According to PBEsol, In2Mg3P4 (#15) (at 6 GPa) has a cell volume per atom of 20 Å3/atom.
At the MACE-MPA-0 (machine-learned potential) level, AgCoW2 (#25) (at 4 GPa) shows a cell volume per atom of 15 Å3/atom.
According to PET-MAD-S 1.6+D3(BJ) (machine-learned potential), Hg3SeTe2 (#9) has a cell volume per atom of 33 Å3/atom.
At the PET-OMat-S (machine-learned potential) level, calcium orthovanadate (Ca3V2O8) (#12) (ε_[010] = -1.5%, uniaxial) shows a cell volume per atom of 14 Å3/atom.
According to EAM (force field), CuCo9WTa (#160) has a cell volume per atom of 12 Å3/atom.
At the MACE-MPA-0+D3(BJ) (machine-learned potential) level, ordered Hf0.75Ti0.25O2 (#166) (at 12 GPa) shows a cell volume per atom of 10 Å3/atom.
According to PBEsol, δ-MoN (P63mc) has a cell volume per atom of 10 Å3/atom. Experiment gives it a volume of 10.01 Å³/atom (diffraction).
At the PBEsol level, Sb2SeO6 (Ccce) shows a cell volume per atom of 13 Å3/atom.
At the r2SCAN level, Bi3Sc4Se (#65) (at 3 GPa) shows a cell volume per atom of 24 Å3/atom.
According to PET-MAD-S 1.6 (machine-learned potential), Pb3Si3N8 (#174) (+0.8% (0001) biaxial strain) has a cell volume per atom of 14 Å3/atom.
At the PET-OMat-S (machine-learned potential) level, Mg4La4CdAg3In4 (P-43m) shows a cell volume per atom of 26 Å3/atom.
According to PET-MAD-S 1.6 (machine-learned potential), SnBa6O8 (#225) (-1.5% (001) biaxial strain) has a cell volume per atom of 20 Å3/atom.
According to PBEsol, Sn2PbSrO6 (#125) has a cell volume per atom of 13 Å3/atom.
At the vdW-DF-C09 level, AgNiF4 (#65) shows a cell volume per atom of 13 Å3/atom.
At the LDA level, C2H2N2O (#62) shows a cell volume per atom of 10 Å3/atom.
At the r2SCAN level, cubic LAO (-2% (001) biaxial strain) shows a cell volume per atom of 11 Å3/atom. When unstrained LaAlO3 (Pm-3m) is measured, the volume is 11.11 Å³/atom (diffraction).
According to r2SCAN, bismuth(III) sulfide (Bi2S3) (#11) has a cell volume per atom of 29 Å3/atom. Experiment gives Bi2S3 (Pnma) a volume of 25.35 Å³/atom (diffraction).
According to LDA, C6H2Al2Cl2O4 (#2) has a cell volume per atom of 12 Å3/atom.
According to SevenNet-0 (machine-learned potential), Ba2NbO4 (I4/mmm) has a cell volume per atom of 17 Å3/atom.
At the PBEsol level, ZnNi4Pt (#65) (FM spin arrangement) shows a cell volume per atom of 12 Å3/atom.
At the PBEsol level, Ti3SbO2 (#164) (at 12 GPa) shows a cell volume per atom of 12 Å3/atom.
According to MACE-MPA-0 (machine-learned potential), GaRhLi2 (#216) (-2.4% (001) biaxial strain) has a cell volume per atom of 13 Å3/atom. In experiments on unstrained GaRhLi2 (F-43m), the volume is 13.72 Å³/atom (diffraction).
According to HSE06, AuCu3-type Ir3U has a cell volume per atom of 16 Å3/atom. Experimentally, it has a volume of 16.45 Å³/atom (diffraction).
According to HSE06+D3, C5FeO5 (#15) has a cell volume per atom of 16 Å3/atom. In the lab, it shows a volume of 16.01 Å³/atom (diffraction).